First-principles data

WTiSn₂Se₈ (C2/m), -0.5% biaxial strain in the (001) plane
functional: MACE-MPA-0 (machine-learned potential)
volume: 25.7 Å^3/atom

rock-salt CdO
functional: DFT-r2SCAN
volume: 13.2 Å^3/atom
measured: volume 12.94 Å³/atom (diffraction)

MgSc₂Fe (P4/mmm), +2% biaxial strain in the (001) plane
functional: AM05
volume: 19.2 Å^3/atom

Ba2Al2P2O (I4/mmm)
functional: MACE-MPA-0 (machine-learned potential)
volume: 25.7 Å^3/atom

Cu₂Si₂PBi₃ (C2)
functional: PET-MAD-S 1.6 (machine-learned potential)
volume: 25.2 Å^3/atom

Be₂Cd₂Se₃Te (C2)
functional: DFT-PBEsol
volume: 23.1 Å^3/atom

B19 WIr, +1.2% uniaxial strain along [001]
functional: r2SCAN+D3(BJ)
volume: 14.8 Å^3/atom
measured: unstrained WIr (Pmma): volume 14.78 Å³/atom (diffraction)

Cs₄Pd₂Te₃Se (Pm)
functional: MACE-MPA-0 (machine-learned potential)
volume: 38.1 Å^3/atom

NbPdSi (Pnma), -1% biaxial strain in the (001) plane
functional: DFT-r2SCAN
volume: 14.9 Å^3/atom

Pt₇Cu (Fm3̄m), at 10 GPa
functional: DFT-PBEsol
volume: 14.1 Å^3/atom
measured: Pt7Cu (Fm-3m) at ambient pressure: volume 14.77 Å³/atom (diffraction)

RbK2Tl3I6 (C2/m)
functional: PET-OMAD-S (machine-learned potential)
volume: 42.8 Å^3/atom

Ni₂AgSn₄ (R3̄m)
functional: DFT-r2SCAN
volume: 19.9 Å^3/atom